Ru (P6$_3$/mmc, No. 194), cleavage fracture along a (0001) sheet of O_i defects, Γ_O = 3.95 nm⁻² (1 per 4 primitive 2D cells), cell charge q = 0, cut between atomic planes spaced by 2.13 Å, post-cleavage state with O on the geometry-optimized surface by r²SCAN → WF (of the face with O) 5.2 eV
W (Im-3m), (210) surface, unreconstructed, vicinal to (110) by RPBE on rescaled PBEsol geometries (remark: not checked against measurements) → WF 4.2 eV [experimental value: work function = 4.38 eV ((210) face)]
Si1 Ti1 (Pnma, No. 62), (001) surface, outer planes as cut: Ti/Si/Si/Ti at depths of 0.0/0.1/1.1/1.2 Å, axes: 6.5 × 3.6 × 5.0 Å by optB88-vdW//rev-vdW-DF2 (remark: not checked against measurements) → WF 4.2 eV
Ir (Fm$\bar{3}$m, No. 225), (331) surface, miscut from (111), without reconstruction by r2SCAN+rVV10 on rescaled PBEsol geometries (remark: not checked against measurements) → WF 5.2 eV [experimental value: Ir (fcc, Fm-3m): work function = 5.27 eV (298 K)]
Co1 Si1 (P2$_1$3, No. 198), (310) surface, outer planes as cut: Co/Si/Si/Co at depths of 0.0/0.1/0.3/0.5 Å by rev-vdW-DF2 (remark: not checked against measurements) → WF 5.0 eV [experimental value: Co1 Si1 (P213): work function = 4.87 eV (polycrystal)]
pseudomorphic monolayer of Ti on Ta(110) by r2SCAN+rVV10 (remark: the added element's arrangement is assumed) → WF 4.0 eV
Mo (Im$\bar{3}$m, No. 229), (12 5 5) facet, miscut from (211), without reconstruction by PBEsol (remark: not checked against measurements) → WF 4.1 eV
IrSi (Pnma), (111) surface, outer planes as cut: Ir/Si2/Ir/Si at depths of 0.0/0.1/0.2/0.5 Å, axes: 5.6 × 3.3 × 6.3 Å by rev-vdW-DF2 (remark: not checked against measurements) → WF 5.0 eV [experimental value: IrSi (Pnma): work function = 5.08 eV (photoemission in UHV)]
cobalt (0001) surface with a quarter of its top-layer atoms replaced by gallium by RPBE (remark: the added element's arrangement is assumed) → WF 4.5 eV
Rh (Fm-3m), (111) surface by optB88-vdW//rev-vdW-DF2 (remark: not checked against measurements) → WF 5.4 eV [experimental value: work function = 5.46 eV (single crystal, (111) face, recommended value from a review of measurements)]
Al1 Ru1 (Pm$\bar{3}$m, No. 221), (430) surface, miscut from (110), not reconstructed, energetically preferred edge in PBEsol at the middle of the chemical potential range, most undercoordinated atom aluminum with 8 neighbors, 0.5 Al atoms per period above the bulk-plus-terrace count by LDA on rescaled PBEsol geometries (remark: not checked against measurements) → WF 4.8 eV
TaSi2 (P6422), (11-20) surface, outer planes as cut: TaSi2/Si2/Ta2/Si2 at depths of 0.0/1.1/1.2/1.3 Å by rev-vdW-DF2 (remark: not checked against measurements) → WF 4.5 eV [experimental value: TaSi2 (P6222): work function = 4.71 eV (298 K)]
Al1 Pd1 (P2$_1$3, No. 198), (201) surface, outer planes as cut: Pd/Pd/Pd/Al at depths of 0.0/0.4/0.6/0.8 Å by r2SCAN+rVV10//rev-vdW-DF2 (remark: not checked against measurements) → WF 4.3 eV
Al5 W1 (P6$_3$22, No. 182), (10$\bar{1}$2) surface, outer planes as cut: AlW/Al2/AlW/Al2 at depths of 0.0/0.5/1.0/1.5 Å by optB88-vdW//rev-vdW-DF2 (remark: not checked against measurements) → WF 4.4 eV
N1 Ti1 (Fm$\bar{3}$m, No. 225), (221) surface, miscut from nitrogen-terminated (111), not reconstructed, energetically preferred edge in PBEsol at the middle of the chemical potential range, most undercoordinated atom N with 3 neighbors, 0.67 N atoms per period short of the bulk-plus-terrace count by LDA on rescaled PBEsol geometries (remark: not checked against measurements) → WF 5.2 eV [experimental value: N1 Ti1 (Fm-3m): work function = 3.74 eV]
Rh1 Si1 (Pnma, No. 62), (101) surface, outer planes as cut: Si/Si/Si/Si at depths of 0.0/0.5/1.6/2.0 Å, axes: 5.6 × 3.1 × 6.4 Å by optB88-vdW//rev-vdW-DF2 (remark: not checked against measurements; the surface reconstructs far from this termination) → WF 4.9 eV
Rh2 Si1 (Pnma, No. 62), (011) surface, outer planes as cut: Rh2/Si2/Si2/Rh2 at depths of 0.0/0.1/1.1/1.3 Å, axes: 5.5 × 3.9 × 7.4 Å by RPBE//rev-vdW-DF2 (remark: not checked against measurements) → WF 4.2 eV
graphene by rev-vdW-DF2 → WF 4.4 eV
Al1 Ni1 (Pm$\bar{3}$m, No. 221), (301) surface, miscut from aluminum-terminated (100), not reconstructed, energetically preferred edge in PBEsol at the middle of the chemical potential range, most undercoordinated atom Al with 8 neighbors, 0.5 Al atoms per period short of the bulk-plus-terrace count by LDA on rescaled PBEsol geometries (remark: not checked against measurements) → WF 4.4 eV [experimental value: Al1 Ni1 (Pm-3m): work function = 4.8 eV (single crystal, (110) face)]
CuAl (C2/m), (111) surface, outer planes as cut: Cu2/Al/Al/Cu at depths of 0.0/0.3/0.4/1.1 Å, axes: 12.1 × 4.1 × 6.9 Å by optB88-vdW//rev-vdW-DF2 (remark: not checked against measurements) → WF 4.6 eV
Cu(111) with Pb in a quarter of its top layer by RPBE (remark: the added element's arrangement is assumed) → WF 3.8 eV
Al (Fm$\bar{3}$m, No. 225), cleavage fracture on a (111) plane decorated with Ta_Al substitutional defects, Γ_Ta = 3.63 nm⁻² (1 per 4 primitive 2D cells), cell charge q = 0, cut between atomic planes spaced by 2.30 Å, post-cleavage state with Ta on the geometry-optimized surface by r²SCAN → WF (of the face with Ta) 4.2 eV
Ni2 Si1 (Pnma, No. 62), (102) surface, outer planes as cut: Si/Si/Si/Si at depths of 0.0/0.1/0.2/0.3 Å, axes: 5.0 × 3.7 × 7.0 Å by optB88-vdW//rev-vdW-DF2 (remark: not checked against measurements) → WF 4.9 eV [experimental value: Ni2 Si1 (Pnma): work function = 4.9 eV]
Mo1 Si2, (1 1 $\bar{1}$) facet, C11b structure, unreconstructed, vicinal to (110), second lowest-energy edge termination in PBEsol at midway chemical potentials, whose least coordinated atom is Si with 5 neighbours, stoichiometric by RPBE on rescaled PBEsol geometries (remark: not checked against measurements) → WF 4.3 eV
PtAl2 (Fm-3m), (100) surface, outer planes as cut: Pt/Al2/Pt/Al2 at depths of 0.0/1.5/3.0/4.4 Å by rev-vdW-DF2 (remark: not checked against measurements) → WF 4.7 eV
Pd2 Si1 (P$\bar{6}$2m, No. 189), (0001) surface, outer planes as cut: Pd3Si2/Pd3Si/Pd3Si2/Pd3Si at depths of 0.0/1.7/3.5/5.2 Å by RPBE//rev-vdW-DF2 (remark: not checked against measurements) → WF 4.3 eV [experimental value: Pd2 Si1 (P-62m): work function = 5.1 eV (approximate mid-value of reported values)]
Pt (Fm$\bar{3}$m, No. 225), (100) surface, slab thickness 15.8 Å, relaxed 1×1 surface cell, interlayer spacing at the cut 1.97 Å by r²SCAN (remark: a lower, probably false magnetic state was set aside) → WF 5.8 eV [experimental value: work function = 5.75 eV (fcc, (100) face)]
VSi2 (P6222), (20-21) surface, outer planes as cut: VSi2/VSi2/Si/VSi at depths of 0.0/0.6/1.2/1.3 Å by r2SCAN+rVV10//rev-vdW-DF2 (remark: not checked against measurements) → WF 4.4 eV [experimental value: VSi2 (P6222): work function = 3.2 eV (298 K)]
Sc1 Si1 (Cmcm, No. 63), (130) surface, outer planes as cut: Si/Si/Sc/Sc at depths of 0.0/1.3/1.7/2.1 Å, axes: 4.0 × 9.9 × 3.7 Å by r2SCAN+rVV10//rev-vdW-DF2 (remark: not checked against measurements) → WF 5.2 eV
Co1 Si2, (132) surface, fluorite structure, unreconstructed, vicinal to (111), terraces terminated by a complete Si-Co-Si trilayer, most stable edge termination in PBEsol at mid-range chemical potentials, lowest-coordinated atom 5-fold Si, Si excess of 1 per period relative to bulk plus terraces by PBEsol (remark: not checked against measurements) → WF 4.9 eV
Al2 Cu1 (I4/mcm, No. 140), (301) surface, outer planes as cut: Cu/Al/Al/Cu at depths of 0.0/0.4/0.5/0.9 Å, axes: 6.0 × 6.0 × 4.9 Å by rev-vdW-DF2 (remark: not checked against measurements) → WF 4.3 eV
Si2 W1, (3 2 $\bar{1}$) facet, C11b structure, unreconstructed, vicinal to (110), lowest-energy edge termination in PBEsol at midway chemical potentials, whose least coordinated atom is Si with 5 neighbours, stoichiometric by LDA on rescaled PBEsol geometries (remark: not checked against measurements) → WF 4.7 eV